| Crystal | Space group | Case | measured | Functional | Remark | Result |
|---|---|---|---|---|---|---|
| BaNdV2O5 (barium neodymium vanadium oxide) | P4/mmm | - | - | PET-OMat-S (machine-learned potential) | - | incompressibility 130 GPa |
| SnWS5 (tin tungsten sulfide) | I4mm | - | - | TPSS | - | total density of states (TDOS) at E_F 0.454 states/eV per atom |
| rock-salt RbCl | Fm-3m | - | band gap 8.2 eV (NaCl type) | TASK | - | calculated E_g^dir 8.463 eV |
| KMgSb (potassium magnesium antimonide) | P4/nmm | -1.5% biaxial strain in the (001) plane | - | PW91 | doubtful | hole conductivity effective mass (directional harmonic mean) 0.504 m₀ |
| diamond-cubic Ge | Fd-3m | at 8 GPa | Ge (Fd-3m) at ambient pressure: volume 22.64 Å³/atom (298 K, diffraction) | DFT-r2SCAN | - | V/N 20.9 Å³ per atom |
| InGaN2 | P3m1 | +1% uniaxial strain along [0001] | - | GFN1-xTB (tight binding) | - | strain energy per atom 0.642 meV atom⁻¹; σ (uniaxial, tension positive) 1.396 GPa |
| WMoO6 (tungsten molybdenum oxide) | Imma | +1% biaxial strain in the (100) plane | - | DFT-r2SCAN | - | lattice parameter along the a axis 7.477 angstrom; length of lattice vector b 7.562 angstrom; unit-cell parameter c 8.120 angstrom; volumetric mass density 5.437 g/cm3; mean nearest-neighbour distance 1.815 angstrom; min. Mo–1NN distance 1.717 angstrom |
| anti-Ruddlesden-Popper Sr4Sb2O | I4/mmm | on the lattice of Sr4Bi2O | - | DFT-r2SCAN | - | calculated E_g^dir 1.498 eV |
| CdI2 | R-3m | - | CdI2 (P63mc): smallest direct gap 3.8 eV (at an unstated temperature, by optical reflectivity, on a single crystal) | DFT-PBE | - | calculated E_g^dir 2.116 eV |
| SnHg2SeTe2 | P-3m1 | - | - | PET-OMat-S (machine-learned potential) | without LO-TO splitting | ω_max(Γ) 121 cm⁻¹ |
| AuNi3 | Pm-3m | - | Ni0.75Au0.25 (alloy, Fm-3m): saturation moment per atom 0.32 μB (quenched solid solution, from saturation magnetisation extrapolated to 0 K) | LAK | - | net magnetic moment μ 0.60 μ_B/atom |
| Cs5RbF6 (cesium rubidium fluoride) | P-3m1 | - | - | DFT-PBEsol | - | V/N 25.6 Å³ per atom |
| intermetallic Li2Sn | Fm-3m | - | - | DFT-r2SCAN | - | mean density of states in a window of roughly ±0.2 eV centred on E_F 0.630 states/eV per atom; avg. Fermi velocity v_F 6.757 10⁵ m/s |
| Ga3InP2As2 | Pmm2 | +1% biaxial strain in the (001) plane | - | GLLB-SC | - | hole conductivity effective mass (directional harmonic mean) 0.163 m₀ |
| InGaZnO4 | R3m | +1.5% uniaxial strain along [0001] | - | CHGNet 0.3.0 (machine-learned potential) | - | V/N 12.2 Å³ per atom |
| Ti4Nb2CN5 | P-3m1 | - | - | PW91 | - | mean density of states in a window of roughly ±0.4 eV centred on E_F 0.362 states/eV per atom |
| ScInO3 (scandium indium oxide) | R32 | - | - | DFT-PBEsol | - | V/N 12.2 Å³ per atom |
| NbMoN2 (niobium molybdenum nitride) | P-3m1 | +1.5% shear strain between [1-100] and [0001] | - | LDA (VWN) | - | mean density of states in a window of roughly ±0.2 eV centred on E_F 0.386 states/eV per atom |
| Ni | Im-3m | - | Ni (fcc, Fm-3m): ordered moment 0.6 μB (for Ni, 0 K, neutron diffraction) | WC | - | mean density of states in a window of roughly ±0.2 eV centred on E_F 1.691 states/eV per atom; avg. Fermi velocity v_F 2.705 10⁵ m/s; spin polarization near the Fermi level -51.57 %; largest local spin magnetic moment μ_spin 0.515 μB |
| Na6CO | P-6m2 | - | - | SevenNet-l3i5 (machine-learned potential) | - | V/N 17.7 Å³ per atom |
| Pb2SSe | R-3m | - | PbS0.5Se0.5 (alloy, Fm-3m): band gap 0.33 eV (300 K) | DFT-PBE | - | calculated E_g^dir 0.279 eV |
| SrPbSn2O6 | P4/mmm | - | - | DFT-PBEsol | - | V/N 13.5 Å³ per atom |
| NiAsSe3 | C2/m | - | - | rev-vdW-DF2 | - | formation energy from the elements -0.12 eV atom⁻¹ |
| PbSiCl6 | P312 | +2.25% shear strain between [11-20] and [0001] | - | PBE+D3(BJ) | doubtful | hole conductivity effective mass (directional harmonic mean) 2.703 m₀ |
| TaNbW2Se8 (tantalum niobium tungsten selenide) | Pmm2 | +0.8% biaxial strain in the (010) plane | - | GFN1-xTB (tight binding) | - | V/N 18.7 Å³ per atom |
| W3VGe4Si4 | Imm2 | - | - | TPSS | - | V/N 14.0 Å³ per atom |
| B2 AuMg | Pm-3m | - | volume 17.48 Å³/atom (diffraction) | DFT-PBEsol | - | V/N 17.3 Å³ per atom |
| CdHgS2 (cadmium mercury sulfide) | P3m1 | - | - | SevenNet-l3i5 (machine-learned potential) | - | V/N 26.7 Å³ per atom |
| CdHg2Te3 (cadmium mercury telluride) | C2 | +1.5% uniaxial strain along [100] | - | PBE+D4 | - | electron effective mass m* 0.35 m₀ |
| intermetallic IrAgCu | Imm2 | at 3 GPa | - | PET-OMat-S (machine-learned potential) | - | V/N 14.6 Å³ per atom |
| SnMn3P4O16 | Pm | - | - | DFT-r2SCAN | - | net magnetic moment μ 0.54 μ_B/atom |
| LaYSc2O6 | Fm-3m | - | - | MACE-MPA-0 (machine-learned potential) | - | formation energy from the elements -3.35 eV atom⁻¹ |